Computed values

With DFT-r2SCAN, we obtain for a N dopant on a C site (next to 3 Nb and 1 Si) in NbSiC₂ (No. 156) (6.25% N-doped) an electronic density of states near the Fermi level (within about 0.4 eV) of 0.316 states/eV per atom.
Calculations on ordered Hf₀.₂₅Zr₀.₇₅GeSi (No. 21) with DFT-PBEsol yield a ΔHf of -0.62 eV/atom.
Calculations on InGa₂Al₃P₃As₃ (No. 8) with DFT-r2SCAN (remark: doubtful: it includes the strain energy of another functional's geometry) yield a GaAlPAs–InAlPAs mixing energy (R3m endmembers as reference) of -2.205 meV atom⁻¹.
Calculations on Sn substituting for Sb in InAlSb2 (P-4m2) (under -2.25% of biaxial strain in the (001) plane, 25% Sn) with DFT-PBEsol yield a lattice constant a of 4.372 Å, a c of 6.598 Å, an avg. dopant–NN distance (4 neighbors) of 2.723 Å and an atomic volume change ΔΩ/Ω0 of 1.612 %.
Calculations on yttrium nickel borocarbide (YNi₂B₂C) (No. 139) with RPBE yield an electronic density of states near the Fermi level (within about 0.2 eV) of 0.498 states/eV per atom.
Calculations on a sheet of Cr3AlO4Cl4 (Amm2) (1 layer) with rev-vdW-DF2 yield a magnetization M of 0.75 μ_B/atom.
With DFT-PBEsol, we obtain for the (010) surface of ordered GeS₀.₅Te₀.₅ (No. 8) (film thickness 6.0 Å) a surface formation energy of 0.43 J m-2.
Calculations on the (111) surface of LaIn3 (Pm-3m) (5.4 Å film) with DFT-PBEsol yield a surface formation energy of 0.84 J m-2.
With DFT-r2SCAN, we obtain for the (11-20) surface of Al4AsSb3 (R3m) (6.4 Å film) an average nearest-neighbor distance ⟨dNN⟩ of 2.577 Å, a vertical distance between the film's topmost and bottommost nuclei of 4.921 Å and a shortest interatomic contact of 2.418 Å.
Calculations on an ultrathin sheet of 3R-gallium selenide (3-layer) with DFT (LDA) yield an electron affinity χ of 4.20 eV. In experiments on GaSe (phase not stated), the electron affinity is 3.35 eV.
Calculations on ordered In₀.₄Ga₀.₆P₀.₂As₀.₈ (No. 160) with PET-OMAD-S (machine-learned potential) yield an isotropic shear modulus μ (Hill approximation) of 31.33 GPa, a Hill-averaged Young's modulus of 80.20 GPa, a single-crystal elastic constant C11 of 108.2 GPa, a single-crystal elastic constant C12 of 39.28 GPa, a single-crystal elastic constant C13 of 32.45 GPa and a single-crystal elastic constant C33 of 121.7 GPa.
Calculations on SrCuOS (No. 6) with AM05 yield an electronic density of states near the Fermi level (within about 0.4 eV) of 0.326 states/eV per atom.
With RPBE, we obtain for Ta₂NbMo₄ (No. 42) an electronic density of states near the Fermi level (within about 0.4 eV) of 0.667 states/eV per atom.
Calculations on PtPdF₈ (No. 5) with DFT-PBE yield a mean atomic volume of 13.6 Å3/atom.
Calculations on a Ge dopant on a Sn site in MgZnSnO₄ (No. 74) (sublattice concentration 1/4) with DFT-PBEsol yield a lattice constant a of 6.020 Å, a cell parameter along the b axis of 6.060 Å, a c of 8.546 Å, an avg. dopant–NN distance (4 neighbors) of 1.802 Å and an atomic volume change ΔΩ/Ω0 of -2.572 %.
With rev-vdW-DF2, we obtain for zirconium triselenide (ZrSe₃) (No. 11) a mean atomic volume of 23.9 Å3/atom. In the lab, it shows a volume of 23.89 Å³/atom (diffraction).
Calculations on the (100) surface of AuCuAl₄ (No. 97) (film thickness 6.1 Å) with DFT-PBE (remark: doubtful: it includes the strain energy of another functional's geometry) yield a surface formation energy of 1.09 J m-2.
With DFT-PBE, we obtain for a (001) film of Ag (about 8 Å thick, with Pd for the outermost Ag) a WF of 5.05 eV.
With PET-OMat-S (machine-learned potential), we obtain for the (010) surface of Sc2S3 (C2/m) (5.5 Å film) a surface formation energy of 0.53 J m-2.
With PET-OMat-S (machine-learned potential), we obtain for Mg2HgZn2Te5 (R3m) a ΔHf of -0.55 eV/atom.
With DFT (LDA), we obtain for antifluorite sodium oxide a mean atomic volume of 13.3 Å3/atom. Experiment gives it a volume of 14.25 Å³/atom (diffraction).
With DFT-PBE, we obtain for the (112̄0) surface of ordered InP₀.₅As₀.₅ (No. 160) (film thickness 10.7 Å) a surface formation energy of 0.50 J m-2.
With DFT-PBEsol, we obtain for the (010) surface of ordered Ga₀.₇₅Al₀.₂₅P₀.₇₅As₀.₂₅ (No. 8) (film thickness 7.9 Å) a VBM depth below vacuum of 5.34 eV.
Calculations on the (001) surface of CrB-type YbSi (film thickness 11.5 Å) with PET-OMat-S (machine-learned potential) yield a surface formation energy of 1.25 J m-2.
With DFT-PBE, we obtain for a Se dopant on a P site in ordered Ga₀.₅In₀.₅P (No. 12) (sublattice concentration 1/18) a lattice constant a of 6.577 Å, a cell parameter along the b axis of 3.780 Å, a c of 6.608 Å, an avg. dopant–NN distance (6 neighbors) of 2.788 Å and an atomic volume change ΔΩ/Ω0 of 0.943 %.
With DFT-PBE, we obtain for the (001) surface of Li₂MnCoAs₂ (No. 115) (film thickness 6.2 Å) (remark: doubtful) an average nearest-neighbor distance ⟨dNN⟩ of 2.514 Å, a vertical distance between the film's topmost and bottommost nuclei of 3.962 Å and a shortest interatomic contact of 2.400 Å.
Calculations on the (101̄0) surface of hexagonal-diamond germanium (No. 194) (H-terminated 3.5 Å slab) with DFT-PBE yield a VBM depth below vacuum of 4.79 eV.
With DFT-PBEsol, we obtain for BaSrHfTiO6 (Pmm2) (remark: doubtful: the cell and its end members may not have kept one structure) a BaSrTi₂O₆–BaSrHf₂O₆ mixing energy (Cm endmembers as reference) of 7.769 meV atom⁻¹.
Calculations on the (110) surface of vacancy-ordered double perovskite cesium hexachloroplumbate(IV) (film thickness 7.7 Å) with DFT-PBE yield an average nearest-neighbor distance ⟨dNN⟩ of 2.801 Å, a vertical distance between the film's topmost and bottommost nuclei of 7.176 Å and a shortest interatomic contact of 2.550 Å.
Calculations on the (010) surface of YNbSi₄ (No. 38) (film thickness 7.3 Å) with RPBE yield a WF of 4.28 eV.
With DFT-r2SCAN, we obtain for Ga₄P₃N (No. 8) a ρ of 4.457 g/cm³, an average nearest-neighbor distance ⟨dNN⟩ of 2.093 Å, a lattice constant a of 12.36 Å, a cell parameter along the b axis of 3.700 Å, a c of 6.388 Å and a lattice angle β of the conventional cell of 100.2 °.
Calculations on the (100) surface of ThCr2Si2-type LaPd₂As₂ (film thickness 4.3 Å) with WC yield a WF of 4.59 eV.